Computed values

optB88-vdW predicts that Au2PbSb2 in Cmcm, orthorhombic has a calculated band gap of 0.00 eV.
r2SCAN predicts that BiNbTe4 in Imma, orthorhombic has a formation energy of -0.29 eV/atom.
HSE06@PBE predicts that KBe2BO3F2 in R32 (-0.8% uniaxial strain along [11-20]) has a calculated band gap of 8.00 eV. When unstrained KBe2BO3F2 (R32) is measured, the optical gap is 8.43 eV (UV absorption edge).
PBEsol predicts that In2Ga2P3Sb in Amm2, orthorhombic (+3% biaxial strain in the (010) plane) has a longest distance from P to its first shell of neighbours of 2.641 Å and a strain normal to the (010) plane of -1.711 %.
PBE0 predicts that Al3As2Sb in P3m1, trigonal (on the lattice of Ga3As2Sb) has a calculated smallest direct gap of 1.964 eV.
PBEsol gives spinel Y2CdS4 in Fd-3m, cubic (+1% biaxial strain in the (001) plane, other dimensions held) a lowest optical phonon at the zone centre (negative if imaginary) of 55.43 cm⁻¹.
PBE gives YInN2 in I41/amd, tetragonal a density of 6.894 g/cm³, a mean distance to the nearest neighbour of 2.323 Å, a lattice constant a of 4.886 Å, a lattice constant c of 9.351 Å and a mean distance from the In site to its 6 nearest neighbours of 2.398 Å.
PBE gives InGaAlSb3 in P3m1, trigonal (-1% uniaxial strain along [1-100]) an energy relative to the unstrained cell of 0.539 meV/atom and a uniaxial stress, positive in tension of -0.587 GPa.
PBE+D3(BJ) predicts that TiMoS4 in P-6m2, hexagonal (-4.5% biaxial strain in the (0001) plane, other dimensions held) has a mean distance to the nearest neighbour of 2.374 Å, a shortest distance from Mo to its first shell of neighbours of 2.381 Å and a longest distance from Mo to its first shell of neighbours of 2.381 Å.
PBEsol gives LiTaO3 in R-3c a volume of 10.5 Å³/atom. In the lab, LiTaO3 (R3c) shows a volume of 10.57 Å³/atom (293 K, diffraction).
LDA predicts that LiGePO5 in Pnma (on the lattice of LiTiPO5) has a mean distance to the nearest neighbour of 1.680 Å and a mean distance from the Ge site to its 6 nearest neighbours of 1.923 Å.
WC predicts that NbMoN2 in P-3m1 has a density of states within about 0.2 eV of the Fermi level of 0.399 states/eV per atom.
PBEsol gives Ge2N2O in Cmc21 (+3% uniaxial strain along [010]) an energy relative to the unstrained cell of 4.795 meV/atom and a uniaxial stress, positive in tension of 4.022 GPa.
LDA gives a sheet of Bi2Te2Se (+1.6% biaxial strain in its plane) an ionization potential of 5.67 eV.
MACE-MPA-0 (machine-learned potential) predicts that K2CuSbCl6 in Fm-3m, cubic has a volume of 28.1 Å³/atom.
HSE06 gives stannite Cu2HgSnSe4 in I-42m a calculated band gap of 0.32 eV. Experiment gives Cu2HgSnSe4 (I-42m) a band gap of 0.17 eV (stannite, 300 K, direct).
PBE predicts that InAg3O2 in R-3m (at 7.5 GPa) has a volume of 17.6 Å³/atom.
revTPSS predicts that AlSb in F-43m (at 3 GPa) (remark: without LO-TO splitting) has a highest zone-center phonon of 329 cm-1. In the lab, AlSb (F-43m) at ambient pressure shows a highest zone-centre phonon of 319 cm⁻¹ (infrared reststrahlen reflectivity).
r2SCAN gives La2NiSiO6 in P4/mmm, tetragonal (remark: not the ground state) a density of states within about 0.2 eV of the Fermi level of 0.040 states/eV per atom, a spin polarisation near the Fermi level of -33.24 % and a largest spin moment on one atom of 1.609 μB.
PET-OMat-S (machine-learned potential) gives WMoGeSi3 in Cm, monoclinic (+4.5% uniaxial strain along [100]) a volume of 14.4 Å³/atom.
PBE+D3 predicts that ordered Ga0.5Al0.5Sb in R3m, rhombohedral has a volume of 29.7 Å³/atom.
PET-OMat-S (machine-learned potential) predicts that Ti2ZrTaSi4 in Pm, monoclinic has a bulk modulus of 155 GPa.
PBE+D3(BJ) predicts that MoSSe in Cm, monoclinic (at 1 GPa) has a volume of 18.2 Å³/atom.
PBE predicts that Cu4AlGa3O8 in P-3m1, trigonal has a formation energy of -1.48 eV/atom.
PBE+D3(BJ) predicts that Sn3S5Se in P3m1, trigonal (-1.5% uniaxial strain along [0001]) has a hole mass (harmonic mean over directions) of 0.644 m_e, an energy relative to the unstrained cell of 0.681 meV/atom and a uniaxial stress, positive in tension of -0.459 GPa.
PBE gives Ga3Al3N5As in Cm, monoclinic (+2% biaxial strain in the (010) plane) a lattice constant a of 12.57 Å, a lattice constant b of 3.244 Å, a lattice constant c of 8.034 Å, a density of 4.581 g/cm³, a mean distance to the nearest neighbour of 1.997 Å and a shortest distance from Ga to its first shell of neighbours of 1.975 Å.
LDA predicts that BaSrHf2O6 in Amm2, orthorhombic has a lattice constant a of 8.179 Å, a lattice constant b of 5.784 Å, a lattice constant c of 5.784 Å, a density of 8.228 g/cm³, a mean distance to the nearest neighbour of 2.205 Å and a shortest distance from Sr to its first shell of neighbours of 2.851 Å.
SCAN predicts that CoCuAl2 in Fm-3m, cubic (on the lattice of RhCuAl2) has a magnetic moment of 0.33 μB/atom.
SevenNet-0 (machine-learned potential) gives CdZnSn2O6 in R3, rhombohedral (remark: without LO-TO splitting) a highest zone-center phonon of 572 cm-1.
MACE-MPA-0 (machine-learned potential) predicts that WHfSi2 in Pmc21, orthorhombic (remark: doubtful: it relaxed to a cell whose proportions differ from the given one's by over 8%) has a shear modulus (Hill average) of 52.27 GPa, a Young's modulus (Hill average) of 141.2 GPa, a Poisson's ratio (Hill average) of 0.351, a longitudinal speed of sound in a polycrystal of 4.485 km/s, a transverse speed of sound in a polycrystal of 2.149 km/s and an elastic Debye temperature of 289.5 K.
PBEsol gives Ga2AlN3 in P63mc, hexagonal (-2% biaxial strain in the (10-10) plane) a volume of 10.8 Å³/atom.
LDA gives demicheleite-(I) (BiSI) in Pnma, orthorhombic (-4.5% uniaxial strain along [100]) (remark: doubtful: it relaxed to a cell whose proportions differ from the given one's by over 8%) an energy relative to the unstrained cell of 8.976 meV/atom and a uniaxial stress, positive in tension of -2.242 GPa.